First-principles data

r²SCAN run on La2PtAu (space group Amm2, no. 38) finished: volume = 26.5 Å³ per atom
r²SCAN run on Mg8Pd2Pt (space group C2/m, no. 12) finished: volume = 18.5 Å³ per atom
r²SCAN run on Pd4CuAgAu2 (space group P4/mmm, no. 123) finished: volume = 15.4 Å³ per atom
r²SCAN run on magnesium orthogermanate (space group Fddd, no. 70) finished: volume = 11.1 Å³ per atom; vs experiment: Mg2GeO4 (Fd-3m): volume = 10.01 Å³/atom (diffraction)
r2SCAN+rVV10 run on PdSbTe (space group P21/c, no. 14) finished: volume = 24.7 Å³ per atom; vs experiment: PdSbTe (P213): volume = 23.27 Å³/atom (diffraction)
r²SCAN run on YHf2Ga2 (space group P4/mbm, no. 127) finished: volume = 20.6 Å³ per atom
r²SCAN run on La2MgPd3Zn4 (space group P-4m2, no. 115) finished: volume = 19.9 Å³ per atom
r²SCAN run on K2IF5 (space group P-1, no. 2) finished: volume = 19.5 Å³ per atom
r²SCAN run on CuGa2GeO6 (space group P1) finished: volume = 9.7 Å³ per atom
r²SCAN run on FeRhGa2 (space group P4/mmm) finished: volume = 13.2 Å³ per atom
r²SCAN run on Ca4CePa3N8 (space group R-3m, no. 166) finished: volume = 15.6 Å³ per atom
r2SCAN+U run on Fe2ScF9 (space group P-3m1, no. 164) finished: volume = 15.0 Å³ per atom
r2SCAN+U run on eight-layer shifted hexagonal perovskite Ba8CoNb6O24 finished: volume = 14.2 Å³ per atom
r²SCAN run on Ba4RhAu (space group P21/c, no. 14) finished: volume = 44.8 Å³ per atom
r²SCAN run on Cu5Cl7 (space group P-1, no. 2) finished: volume = 20.7 Å³ per atom
r2SCAN+rVV10 run on Tc2O5F4 (space group P21/c, no. 14) finished: volume = 13.8 Å³ per atom; vs experiment: volume = 14.42 Å³/atom (133 K, diffraction)
r²SCAN run on Ca3Zn2Si2 (space group C2/m, no. 12) finished: volume = 22.9 Å³ per atom
r²SCAN run on LaSc2Rh (space group P4/mmm, no. 123) finished: volume = 23.4 Å³ per atom
r²SCAN run on Mg2NiIn2 (space group Ibam, no. 72) finished: volume = 20.3 Å³ per atom
r²SCAN run on Mg6Ga2Al (space group C2/m, no. 12) finished: volume = 19.8 Å³ per atom
r2SCAN+rVV10 run on Sr3HgBr8 (space group R-3m) finished: volume = 34.6 Å³ per atom
r²SCAN run on Mo2Pt (space group C2/m) finished: volume = 15.3 Å³ per atom
r2SCAN+U run on Nd4Ni3O10 (space group P21/c) finished: volume = 11.9 Å³ per atom; vs experiment: volume = 11.81 Å³/atom (diffraction)
r²SCAN run on CaCuSb (space group P-6m2, no. 187) finished: volume = 23.5 Å³ per atom; vs experiment: CaCuSb (P63/mmc): volume = 23.29 Å³/atom (diffraction)